First-principles data

At the PBEsol+D3(BJ) level, orthorhombic strontium stannate in Imma (uniaxially strained by +3.6% along [010]) shows a volume per atom of 14 Å^3/atom. Experiment gives unstrained SrSnO3 (Pnma) a volume of 13.07 Å³/atom (diffraction). According to LAK, tetragonal RuNiAl<sub>2</sub> in P4/mmm ((100) plane strained biaxially by +2%) has a N(E) within ~0.2 eV of E<sub>F</sub> of 0.197 states/eV per atom and an average Fermi velocity of 6.941 10⁵ m/s. At the rev-vdW-DF2 level, TiOI2 in R3m shows a N(E) within ~0.2 eV of E<sub>F</sub> of 0.119 states/eV per atom, a shear modulus (VRH average) of 16.61 GPa, a modulus of elasticity (Hill average) of 44.46 GPa, an elastic constant C<sub>11</sub> of 131.9 GPa, an elastic constant C<sub>12</sub> of 82.81 GPa and an elastic constant C<sub>13</sub> of 12.12 GPa. At the optPBE-vdW level, Hf2Re3Fe in R-3m (remark: doubtful: it includes the strain energy of another functional's geometry) shows a formation energy of -0.4 eV/atom. At the HSE06+D3(BJ) level, C2As2F12N2Te4 in P21/c (remark: doubtful) shows a conduction-band effective mass of 3.00 mₑ. At the DFT-PBEsol level, monoclinic CdScAlS<sub>2</sub>Te<sub>2</sub> in C2 shows a formation energy of -0.8 eV/atom. At the DFT (LDA) level, rhombohedral Sr<sub>8</sub>Ir<sub>4</sub>CoPd<sub>3</sub> in R3m shows a N(E) within ~0.4 eV of E<sub>F</sub> of 0.751 states/eV per atom, a spin polarisation near the Fermi level of -19.66 % and a largest on-site spin moment of 1.260 μB. According to DFT-r2SCAN, orthorhombic TiTaGe<sub>2</sub>Si<sub>2</sub> in F222 has a N(E) within ~0.2 eV of E<sub>F</sub> of 0.281 states/eV per atom, a shear modulus (VRH average) of 115.7 GPa, a modulus of elasticity (Hill average) of 278.2 GPa, a ν (Hill average) of 0.203, a polycrystalline longitudinal elastic wave velocity v<sub>l</sub> of 6.256 km/s and a v<sub>t</sub> (polycrystal) of 3.821 km/s.